Simulation summary

PBE run on Hf3SiO8 (Immm), Immm order finished: cell volume per atom = 11.6 Å³/atom
PBE run on HfTiO4 (P21), +1% uniaxial strain along [100] finished: cell volume per atom = 10.9 Å³/atom
PET-MAD-S 1.6 (machine-learned potential) run on SnSi4Ge5 (I-4m2), -0.5% [110] uniaxial strain finished: cell volume per atom = 22.7 Å³/atom
PBE run on Ni2GeSi (P21/m), +2% [010] uniaxial strain finished: cell volume per atom = 13.0 Å³/atom
PBE run on SnSi7 (Pm) finished: cell volume per atom = 22.1 Å³/atom
BLYP+D3 run on B3AsSb2 (P3m1) finished: cell volume per atom = 17.6 Å³/atom
PET-OMat-S (machine-learned potential) run on IrCo2Ni (P3m1), +0.5% uniaxial strain along [1-100] finished: cell volume per atom = 12.1 Å³/atom
MACE-MPA-0+D3(BJ) (machine-learned potential) run on ScLuO3 (R32) finished: cell volume per atom = 12.5 Å³/atom
MACE-MPA-0 (machine-learned potential) run on LuGa2AlO6 (Cm), 3 GPa finished: cell volume per atom = 11.7 Å³/atom
r²SCAN run on Gd2MnCoPb2 (P-4m2) finished: cell volume per atom = 24.0 Å³/atom
r2SCAN+rVV10 run on scandium chloride (ScCl3) (R-3), (0001) biaxial strain, ε = +4.5% finished: cell volume per atom = 27.5 Å³/atom; vs experimental value: unstrained ScCl3 (R-3): volume = 26.11 Å³/atom (293 K, diffraction)
PET-OMat-S (machine-learned potential) run on GaP (P-6m2) finished: cell volume per atom = 18.0 Å³/atom; vs experimental value: GaP (F-43m): volume = 20.24 Å³/atom (diffraction)
PET-OMat-S (machine-learned potential) run on FeBiO3 (Pm-3m) finished: cell volume per atom = 12.2 Å³/atom; vs experimental value: FeBiO3 (R3c): volume = 12.40 Å³/atom (10 K, diffraction)
PBE+D3(BJ) run on AgLiClBr (P3m1) finished: cell volume per atom = 24.7 Å³/atom
PBE run on copper aluminum disulfide (CuAlS2) (R3m) finished: cell volume per atom = 19.1 Å³/atom; vs experimental value: CuAlS2 (I-42d): volume = 18.57 Å³/atom (diffraction)
PET-MAD-S 1.6 (machine-learned potential) run on Mo2Pt3Pd (Pmm2), (001) biaxial strain, ε = +1% finished: cell volume per atom = 15.3 Å³/atom
PBE+D3(BJ) run on W3MoS4Se4 (P3m1), (0001) biaxial strain, ε = -3% finished: cell volume per atom = 17.6 Å³/atom
optB88-vdW run on TaVN2 (P-6m2), ordered P-6m2 structure with 33% unlike-atom pairs finished: cell volume per atom = 11.4 Å³/atom
PBE run on Cd6S3Se2Te (P4/mmm) finished: cell volume per atom = 23.3 Å³/atom
PBE run on Ca3La3CdPb (R-3m) finished: cell volume per atom = 34.3 Å³/atom
PBEsol run on CaZn2N2 (P2/m) finished: cell volume per atom = 13.2 Å³/atom
LDA run on TaPbSe2 (P-6m2) finished: cell volume per atom = 23.2 Å³/atom; vs experimental value: volume = 23.96 Å³/atom (diffraction)
PET-OMat-S (machine-learned potential) run on hetaerolite (zinc manganite), -1.2% [001] uniaxial strain (remark: not the ground state) finished: cell volume per atom = 11.3 Å³/atom; vs experimental value: unstrained ZnMn2O4 (I41/amd): volume = 10.80 Å³/atom (diffraction)
SevenNet-l3i5 (machine-learned potential) run on Si5C7 (Cm) finished: cell volume per atom = 10.9 Å³/atom
r2SCAN+D3(BJ) run on In4TeSe2S (P3m1) finished: cell volume per atom = 30.3 Å³/atom
SevenNet-l3i5 (machine-learned potential) run on FeNiB2 (Imma), (001) biaxial strain, ε = +3% finished: cell volume per atom = 8.4 Å³/atom
revPBE run on Co3PdCu2 (P3m1) finished: cell volume per atom = 12.4 Å³/atom
PBEsol run on TaWGe2Si2 (C2) finished: cell volume per atom = 14.7 Å³/atom
MACE-MPA-0+D3(BJ) (machine-learned potential) run on Sc2BiAlO6 (P-6m2) finished: cell volume per atom = 13.0 Å³/atom
vdW-DF run on titanium dioxide-II finished: cell volume per atom = 10.8 Å³/atom; vs experimental value: TiO2 (P42/mnm): volume = 10.39 Å³/atom (diffraction)
PBEsol run on alpha-calcium digermanide, (0001) biaxial strain, ε = +2% finished: cell volume per atom = 23.7 Å³/atom
PBE run on SnGeC14 (P-4m2) finished: cell volume per atom = 7.7 Å³/atom